Calculated properties

- Pt₇Li₃ (C2/m, #12): PBEsol volume 14.0 Å³/atom
- Zr3NiO (Cmcm), +2.25% biaxial strain in the (010) plane: PBEsol volume 16.0 Å³/atom
- Ti₅Co₆Ni (Immm, #71): MACE-MPA-0 (machine-learned potential) volume 12.7 Å³/atom
- NaGaO₂ (P6₃/mmc, #194): r²SCAN volume 12.3 Å³/atom; vs experiment: NaGaO2 (Pna21): volume 13.12 Å³/atom (diffraction)
- W₂Mo (Cmcm, #63): EAM (force field) volume 15.9 Å³/atom
- Co₄FePtNi₁₂ (P-1, #2), +1% axial strain in the [100] direction: r²SCAN volume 11.0 Å³/atom
- NaCl3 (R-3m), -1% uniaxial strain along [1-100]: PBEsol volume 29.1 Å³/atom
- FeCo₃Si₂ (C2/m, #12), at 2.5 GPa: HSE06 (remark: doubtful) volume 10.8 Å³/atom